Simulation summary

According to r2SCAN, Y2Ni2Te (P-6m2, #187) (biaxial ε∥ = +1%, (0001) plane) has a lattice parameter along the a axis of 4.064 Å, a c-axis length of 7.849 Å, a density ρ of 6.252 g cm⁻³, a mean NN distance of 2.753 Å, a shortest Te–X distance (X in the first shell) of 3.179 Å and a longest Te–neighbour distance in the first coordination sphere of 3.179 Å.
At the r2SCAN level, Cs2Li4Br5Cl (I-42m, #121) (P = 1 GPa) shows a lowest ω_opt(Γ) (< 0 if imaginary) of 53.14 cm-1.
According to r2SCAN, La2Ag3In (Cm, #8) has a formation energy from the elements of -0.4 eV per atom.
According to PBEsol+D3(BJ), B1 aluminium nitride has a computed bandgap of 4.5 eV. In experiments on AlN (P63mc), the band gap is 6.0 eV (direct).
At the SCAN0 level, MgVI4 (P2/m) shows a magnetic moment of 0.5 μB/atom.
At the r²SCAN+rVV10 level, IrCo2Al3 (Cmmm, #65) shows a formation energy from the elements of -0.7 eV per atom.
At the LDA level, La3Bi6SbAs2 (C2/m, #12) (biaxial ε∥ = -1%, (010) plane) shows a DOS within ~0.4 eV of EF of 0.544 states/eV per atom.
At the B3LYP level, Sn2SeTe (Pmm2, #25) (remark: doubtful: it relaxed to a cell whose proportions differ from the given one's by over 8%) shows a volume per atom of 34 Å^3/atom.
According to r2SCAN, LuCoF6 (R-3, #148) has a magnetic moment of 0.5 μB/atom.
At the r2SCAN level, Sn2GeSe2S (Cm, #8) (remark: doubtful: it relaxed to a cell whose proportions differ from the given one's by over 8%) shows a me* of 0.22 m0.
According to r²SCAN+D3(BJ)-ATM, Al2PSb (Pmc21, #26) (uniaxial strain ε = +1.2% along [001]) (remark: doubtful) has a static k value of 11.
According to r²SCAN+rVV10, ScAs3Se2Te4 (R3m, #160) has a me* of 0.13 m0.
At the LDA level, ScGaAl2N4 (Cmmm, #65) (biaxial ε∥ = -1%, (100) plane) shows a computed direct band gap of 2.150 eV.
According to bond-order (force field), ZnTe (zinc telluride) (Pnma, #62) has a volume per atom of 33 Å^3/atom. In experiments on ZnTe (F-43m), the volume is 28.22 Å³/atom (diffraction).
At the HSEsol level, fcc calcium metal (uniaxial strain ε = +3% along [111]) shows a computed bandgap of 0.0 eV. Experiment gives unstrained Ca (fcc, Fm-3m) a band gap of 0 eV (a metal, no gap).
According to PBEsol, BaY2S3 (P-3m1) has a lowest ω_opt(Γ) (< 0 if imaginary) of 91.26 cm-1, an ab-plane electron-phonon resistivity at 300 K of 22.36 μΩ·cm, a phonon-limited resistivity along the c axis at 300 K of 28.68 μΩ·cm, a total EPC strength λ of 0.377 and an electron mean free path at 300 K of 7.721 nm.
According to r2SCAN, CaAuRuSi2 (I-4m2, #119) (remark: without LO-TO splitting) has a highest optical phonon frequency at Γ of 439 cm-1.
At the vdW-DF3-opt1 level, ZnIn2Se4 (zinc indium selenide) (P-42m, #111) (under biaxial strain of +2% in the (001) plane, other dimensions fixed) shows an energy relative to the unstrained structure of 4.861 meV atom⁻¹ and a ⟨σ∥⟩ (tension positive) of 1.603 GPa.
According to r2SCAN, Ba2MgCdGa6 (C222, #21) has a density ρ of 5.825 g cm⁻³, a mean NN distance of 2.840 Å, a lattice parameter along the a axis of 6.446 Å, a cell parameter along the b axis of 11.38 Å, a c-axis length of 6.448 Å and a mean Mg–neighbor distance (4 nearest neighbors) of 2.749 Å.
According to WC, Cs2AuI (Fm-3m) has a computed bandgap of 2.9 eV.
At the HSE06 level, Ti2W2CN (Imm2) shows a computed bandgap of 0.0 eV.
At the LDA level, rock-salt barium monotelluride (Fm-3m, #225) (biaxial ε∥ = -0.75%, (001) plane) shows a volume per atom of 40 Å^3/atom. Measurements on unstrained BaTe (Fm-3m) find a volume of 42.62 Å³/atom (diffraction).
At the GFN1-xTB (tight binding) level, GeC (P-6m2) (-3% biaxial strain in the (0001) plane) (remark: without LO-TO splitting) shows a highest optical phonon frequency at Γ of 932 cm-1.
According to r2SCAN, Ag2InGaSeTe3 (P1, #1) has a me* of 0.07 m0.